Calculations on PtPdGeSi [#11] (under biaxial strain of +1% in the (100) plane, other dimensions fixed) with PBEsol yield a density of states within about 0.2 eV of the Fermi energy of 0.277 states/eV per atom, a strain energy per atom of 3.249 meV/atom and an average of the two in-plane principal stresses (tension taken as positive) of 3.404 GPa.

Calculations on PdNi3Si4 [#6] with LDA yield a V/N of 12.2 Å3/atom.

Calculations on α-Zr [#194] (2 GPa) with PBEsol yield a V/N of 22.0 Å3/atom. Measurements on Zr (P63/mmc) at ambient pressure find a volume of 23.28 Å³/atom (diffraction).

With MACE-MPA-0 (machine-learned potential), we obtain for CsCl-type MnHg ((111) in-plane biaxial strain of -1.5%) a strain energy per atom of 4.258 meV/atom and an average of the two in-plane principal stresses (tension taken as positive) of -2.539 GPa.

Calculations on 2H-CuAlO2 [#194] with r2SCAN yield a minimum optical phonon frequency ω_min at the Γ point (imaginary modes negative) of 76.73 1/cm.

With r²SCAN+D3(BJ), we obtain for SiBr4 [#14] an a of 10.06 angstrom, a lattice constant b of 6.681 angstrom, a c-axis lattice parameter of 10.17 angstrom, a volumetric mass density of 3.456 g cm⁻³, a mean distance to the closest neighbouring atom of 2.194 angstrom and a cell angle beta (conventional cell) of 102.2 deg. In experiments on it, a = 10.132, b = 6.7, c = 10.239 Å (147 K, synchrotron X-ray powder diffraction, on the paper's own axes). In experiments on SiBr4 (cubic, Pa-3), the density is 3.292 g/cm³ (194 K).

With PET-MAD-S 1.6 (machine-learned potential), we obtain for Hf4S5TeSe2 [#8] a Voigt–Reuss–Hill shear modulus of 28.18 GPa and an E_VRH of 69.95 GPa.

With PBE, we obtain for Pb2HfZrO6 [R3m] (+2.4% biaxial strain in the (11-20) plane) an εzz (z normal to the (11-20) plane) of -1.724 %.

With PET-OMat-S (machine-learned potential), we obtain for Fe2RuPd2Ni3 [#25] ((010) in-plane biaxial strain of -1.5%) a strain energy per atom of 4.535 meV/atom and an average of the two in-plane principal stresses (tension taken as positive) of -3.796 GPa.

With PBEsol, we obtain for LaScPb [#139] a bulk modulus B0 of 57 GPa.

Calculations on Hf2TiNbN4 [P2/m] with TPSS yield a calculated E_gap of 0.00 eV.

With PBE, we obtain for Cs2AuMnCl6 [#164] (4 GPa) a density of states within about 0.2 eV of the Fermi energy of 0.382 states/eV per atom, a spin polarization ratio near the Fermi energy of 75.20 % and a max. atomic spin moment ms of 3.935 μB.

With PBEsol, we obtain for NaF [P63/mmc] a bulk modulus B0 of 39 GPa. In experiments on NaF (Fm-3m), the bulk modulus is 45.7 GPa.

Calculations on TaTe2 [#194] with vdW-DF-C09 yield a density of states within about 0.2 eV of the Fermi energy of 0.938 states/eV per atom.

With PBE, we obtain for ordered Hf0.5Ti0.5Se2 [#11] a formation energy of -1.09 eV atom⁻¹.

Calculations on ordered Ga0.5Al0.5N [#156] (+3% [0001] uniaxial strain) with PBEsol (remark: without LO-TO splitting) yield a top zone-centre optical mode of 669 1/cm.

With PBEsol, we obtain for MgInCH [#123] a minimum optical phonon frequency ω_min at the Γ point (imaginary modes negative) of 42.44 1/cm.

Calculations on ordered Si0.5Ge2.5N4 [#6] ((001) in-plane biaxial strain of -0.75%) with LDA yield an electron effective mass of 0.32 mₑ.

Calculations on Si8Ge7C [F-43m] (+2% biaxial strain in the (001) plane, other dimensions held) with GFN1-xTB (tight binding) yield a density of states within about 0.4 eV of the Fermi energy of 0.171 states/eV per atom, a strain energy per atom of 8.985 meV/atom and an average of the two in-plane principal stresses (tension taken as positive) of 3.235 GPa.

With r2SCAN, we obtain for NiAs-type AlAs [P63/mmc] a density of states within about 0.2 eV of the Fermi energy of 0.152 states/eV per atom, a mean magnitude of the group velocity on the Fermi surface of 7.068 10⁵ m/s and a relative energy vs. the wurtzite polymorph of 311.8 meV/atom.

Calculations on Ga2AlN3 [#156] (under biaxial strain of +1.6% in the (10-10) plane, other dimensions fixed) with PBEsol yield a mean distance to the closest neighbouring atom of 1.938 angstrom, a shortest N–neighbor distance in the first coordination shell of 1.921 angstrom and a maximum distance from N to its first-shell neighbors of 1.987 angstrom.

With PET-MAD-S 1.6 (machine-learned potential), we obtain for PbCd3Se2Te2 [R3m] a V/N of 27.1 Å3/atom.

With LDA, we obtain for InBiO4 [#63] a V/N of 14.7 Å3/atom.

Calculations on InGa2PAs2 [#156] (+3% strain along the [11-20] axis, no transverse cell relaxation) with GFN1-xTB (tight binding) yield a strain energy per atom of 6.452 meV/atom and a uniaxial stress (+ tensile, − compressive) of 2.795 GPa.

Calculations on 2H-WS2 [P63/mmc] (+3% biaxial strain in the (0001) plane) with GFN1-xTB (tight binding) yield a hole conductivity effective mass (directional harmonic mean) of 0.566 mₑ, a strain energy per atom of 21.59 meV/atom and an average of the two in-plane principal stresses (tension taken as positive) of 6.448 GPa. Experimentally, WS2 (single-layer 2H, P63/mmc) has a hole mass of 0.45 m_e (monolayer, doped, 85 K, ARPES).

Calculations on zincblende GaAs with MS2 (remark: without LO-TO splitting) yield a top zone-centre optical mode of 274 1/cm. When it is measured, the highest zone-centre phonon is 269.1 cm⁻¹ (polycrystal, 295 K, micro-Raman).

Calculations on Sn2CGe [#115] with PET-OMat-S (machine-learned potential) (remark: without LO-TO splitting) yield a top zone-centre optical mode of 450 1/cm.

Calculations on elpasolite Cs2KInF6 ([110]–[001] shear strain: +4.5%) with mBJ yield a calculated smallest direct gap of 8.313 eV.

With r2SCAN, we obtain for Pt2Al3 [#164] a density of states within about 0.2 eV of the Fermi energy of 0.164 states/eV per atom and a melting temperature of 1795 K. Experiment gives it a melting point of 1527 °C.

Calculations on CuGaSiO4 [#9] ((001) in-plane biaxial strain of +0.5%) with r2SCAN yield a calculated smallest direct gap of 1.296 eV.

Calculations on nickeline (NiAs) [P63/mmc] (at 10 GPa) with PBE yield a density of states within about 0.2 eV of the Fermi energy of 0.521 states/eV per atom and a mean magnitude of the group velocity on the Fermi surface of 5.950 10⁵ m/s.

Calculations on NiWO4 [#13] (ferromagnetic (001) sheets with alternating magnetization) with r2SCAN yield a volumetric mass density of 7.971 g cm⁻³ and a mean distance to the closest neighbouring atom of 1.883 angstrom.